PET-OMat-S (machine-learned potential) predicts that Ca3Si5Ge (R3) has a VRH shear modulus G of 36.06 GPa, a Young's modulus E in the Hill approximation of 89.50 GPa, a maximum phonon frequency at Γ (simulation cell) of 421.8 cm-1, a ΔH_mix relative to CaGe2 (P-3m1) and CaSi2 (P-3m1) of 6.642 meV atom⁻¹, a Poisson's ratio from the Hill-averaged bulk and shear moduli of 0.241 and a longitudinal sound speed in the polycrystalline material of 6.120 km/s.
PET-OMAD-S (machine-learned potential) predicts that the (110) surface of Mo5As4 (I4/m) (6.8 Å film) has a surface energy of 1.1 J/m^2.
GGA-PBE predicts that magnesium replacing indium (next to 4 Sb) in monoclinic Ga4In2PSb5 (Pm) (1 of 4 replaced) has a lattice parameter a of 7.622 Å, a b-axis length of 4.350 Å, a unit-cell edge length c of 10.92 Å, a ⟨d⟩ from the doped site to its 4 NNs of 2.755 Å and a ΔV_atom/V_atom of -0.930 %.
GGA-PBE predicts that a neutral zinc-on-tin antisite (site 2 of 2) in rhombohedral MgO6Sn2Zn (R3) (40-atom simulation cell, with respect to the elemental phases) (remark: doubtful: it includes the strain energy of another functional's geometry) has a ΔEf of 3.4 eV.
LDA gives a sheet of PbC2O4 (P-1) (1 layer) an ionization energy of 6.3 eV.
GGA-PBEsol predicts that the (001) surface of rock-salt TaC (Fm-3m) (11.1 Å film) has a DOS near EF (about ±0.2 eV) of 0.341 states/eV per atom.
As measured, MoS4W (alloy, P63/mmc) has a band gap of 1.4 eV (photoluminescence at ambient conditions). PBE+D3(BJ) predicts that hexagonal MoS4W (P-6m2) has a computed Eg of 0.8 eV.
GGA-PBE predicts that a thin (010)-oriented layer of MoSi4W (thickness ≈ 8 Å, indexed as {001} in the underlying tetragonal cell) has a lattice parameter a of 4.558 Å, a b-axis length of 4.560 Å, an average nearest-neighbor distance of 2.545 Å and a vertical distance between the top and bottom atoms of 6.362 Å.
GGA-PBEsol gives a 2D sheet of Hf3S6Se2Sn an enthalpy of mixing from the two-dimensional end members Sn2S3Se and Hf2S3Se of the same structure type of 42.76 meV atom⁻¹.
GGA-PBE predicts that silicon replacing aluminum (site 2 of 3) in rhombohedral Al3CrO6 (R3) (1 of 12 replaced) has a lattice parameter a of 4.877 Å, a unit-cell edge length c of 13.23 Å, a ⟨d⟩ from the doped site to its 6 NNs of 1.837 Å and a ΔV_atom/V_atom of 0.261 %.
GGA-PBE predicts that a thin (001)-oriented layer of Al4Ga (~12 Å thick ({311} of the parent cubic lattice), outermost Al replaced by Tl) has a computed Eg of 0.0 eV.
GGA-PBE gives the orthorhombic GeNi(100) surface (10.8-Å-thick slab) a DOS near EF (about ±0.2 eV) of 0.463 states/eV per atom.
GGA-PBE gives trigonal AsIn (P3m1) a computed HOMO-LUMO gap of 0.000 eV.
PET-OMat-S (machine-learned potential) gives a neutral aluminum vacancy (site 4 of 4) in monoclinic Al6Pt6W (Cm) (26-atom simulation cell, with respect to the elemental phases) a ΔEf of 2.3 eV.
r²SCAN predicts that the (100) surface of BaFe2PAs (I4mm) (5.8 Å film) (remark: doubtful) has a computed Eg of 0.0 eV.
Experimentally, Ba0.5Sr0.5TiO3 (alloy, Pm-3m) has an optical gap of 3.05 eV (film, spin-coated at 5500 rpm on Si, annealed at 850 C, Tauc plot from reflectance). r²SCAN predicts that a neutral titanium vacancy in orthorhombic BaO6SrTi2 (Imm2) (periodic cell with 30 atoms) has a computed maximum gap around the Fermi energy of 2.401 eV and a computed HOMO-LUMO gap of 0.000 eV.